[PET-OMAD-S (machine-learned potential)] B11 ZrAg, -1.5% biaxial strain parallel to (100) (remark: without LO-TO splitting): highest optical phonon frequency at Γ = 214 cm-1
[r²SCAN] CsCl-type ThP (remark: without LO-TO splitting): highest optical phonon frequency at Γ = 186 cm-1
[PET-OMat-S (machine-learned potential)] TiIrAl (space group P3m1) (remark: without LO-TO splitting): highest optical phonon frequency at Γ = 335 cm-1
[SevenNet-l3i5 (machine-learned potential)] L21 Ru2FeSi (remark: without LO-TO splitting): highest optical phonon frequency at Γ = 222 cm-1
[PW91] AlB2-type HfB2 (space group P6/mmm), +0.8% biaxial strain in the (0001) plane (remark: without LO-TO splitting): highest optical phonon frequency at Γ = 765 cm-1
[PBE+D3] SnSSe (space group P63mc), +1.5% biaxial strain in the (0001) plane (remark: without LO-TO splitting): highest optical phonon frequency at Γ = 303 cm-1
[LDA] LiBS2 (space group P3m1, No. 156) (remark: without LO-TO splitting): highest optical phonon frequency at Γ = 935 cm-1
[PET-OMAD-S (machine-learned potential)] In6Se7 (space group P21/m, No. 11) (remark: without LO-TO splitting): highest optical phonon frequency at Γ = 213 cm-1
[PET-OMat-S (machine-learned potential)] WSeO6 (space group P4/mmm, No. 123) (remark: without LO-TO splitting): highest optical phonon frequency at Γ = 815 cm-1
[CHGNet 0.3.0 (machine-learned potential)] InAlSb2 (space group P-4m2) (remark: without LO-TO splitting): highest optical phonon frequency at Γ = 214 cm-1
[GFN1-xTB (tight binding)] ordered Si0.5Sn0.5 (space group I-4m2, No. 119) (remark: without LO-TO splitting): highest optical phonon frequency at Γ = 414 cm-1
[PET-OMat-S (machine-learned potential)] ZnO (space group F-43m) (remark: without LO-TO splitting): highest optical phonon frequency at Γ = 362 cm-1; vs measured: ZnO (P63mc): highest zone-centre phonon = 551.7 cm⁻¹ (single crystal, 10 K, inelastic neutron scattering)
[PBEsol] ordered Mg0.5Zn0.5Se (space group P63mc, No. 186), +3.6% biaxial strain parallel to (0001) (remark: without LO-TO splitting): highest optical phonon frequency at Γ = 306 cm-1
[PBE] hexagonal close-packed Ru (remark: without LO-TO splitting): highest optical phonon frequency at Γ = 253 cm-1
[PBEsol] AcN (space group P63mc), +1.5% biaxial strain in the (0001) plane, other dimensions held (remark: without LO-TO splitting): highest optical phonon frequency at Γ = 370 cm-1
[PET-OMat-S (machine-learned potential)] Ti2TaCu6Pt3 (space group Pmm2, No. 25) (remark: without LO-TO splitting): highest optical phonon frequency at Γ = 244 cm-1
[LDA] MoSeTe (space group P-6m2, No. 187) (remark: without LO-TO splitting): highest optical phonon frequency at Γ = 342 cm-1
[PBE+D3(BJ)] ScVCl8 (space group P2, No. 3) (remark: without LO-TO splitting): highest optical phonon frequency at Γ = 441 cm-1
[MACE-MPA-0 (machine-learned potential)] ScNbB4 (space group Pmmm, No. 47) (remark: without LO-TO splitting): highest optical phonon frequency at Γ = 786 cm-1
[PBEsol] ZrSnS4 (space group Cmmm) (remark: without LO-TO splitting): highest optical phonon frequency at Γ = 383 cm-1
[PBE] CsAgO (space group I4/mmm, No. 139), -2% biaxial strain parallel to (001) (remark: without LO-TO splitting): highest optical phonon frequency at Γ = 475 cm-1
[r²SCAN] D019 Ti3Ga (remark: without LO-TO splitting): highest optical phonon frequency at Γ = 299 cm-1
[MACE-MPA-0 (machine-learned potential)] MgZn5Te6 (space group Cm) (remark: without LO-TO splitting): highest optical phonon frequency at Γ = 254 cm-1
[PBEsol] ordered Mg0.5Zn0.5S0.75Se0.25 (space group P3m1, No. 156), -1.6% biaxial strain parallel to (0001) (remark: without LO-TO splitting): highest optical phonon frequency at Γ = 387 cm-1
[PET-MAD-S 1.6 (machine-learned potential)] ordered HfGe0.5Si0.5Te (space group P-4m2, No. 115) (remark: doubtful: it relaxed to a cell whose proportions differ from the given one's by over 8%; without LO-TO splitting): highest optical phonon frequency at Γ = 292 cm-1
[rigid-ion Morse (force field)] θ-Al2O3 (remark: without LO-TO splitting): highest optical phonon frequency at Γ = 933 cm-1; vs measured: Al2O3 (corundum, R-3c): highest zone-centre phonon = 751 cm⁻¹ (ceramic, Raman backscattering)
[PBEsol] PdP2 (space group C2/c, No. 15), +1.5% biaxial strain parallel to (001) (remark: without LO-TO splitting): highest optical phonon frequency at Γ = 450 cm-1
[PBEsol] MnRh (space group Pm-3m) (remark: without LO-TO splitting): highest optical phonon frequency at Γ = 234 cm-1
[PBE] TiSiO4 (space group P-6m2, No. 187) (remark: without LO-TO splitting): highest optical phonon frequency at Γ = 1165 cm-1
[LDA] InAlO3 (space group R3c, No. 161) (remark: without LO-TO splitting): highest optical phonon frequency at Γ = 687 cm-1
[MACE-MPA-0+D3(BJ) (machine-learned potential)] Ca3SiSe (space group Imma, No. 74), -3% biaxial strain parallel to (001) (remark: without LO-TO splitting): highest optical phonon frequency at Γ = 261 cm-1
[PBEsol] ZrO2 (space group Pnma, No. 62) (remark: without LO-TO splitting): highest optical phonon frequency at Γ = 943 cm-1; vs measured: ZrO2 (monoclinic, P21/c): highest zone-centre phonon = 757 cm⁻¹ (highest Raman-active mode, Raman spectroscopy)